crystal	symmetry	system	method	computed smallest direct gap [eV]	lab value
diamond (C)	-	-	SCC-DFTB (tight binding)	6.935	smallest direct gap 7.3 eV (ultraviolet reflectance with Kramers-Kronig analysis)
H1 I1 O1 Sr1	P6_3mc	6 GPa	B3LYP+SOC	5.139	-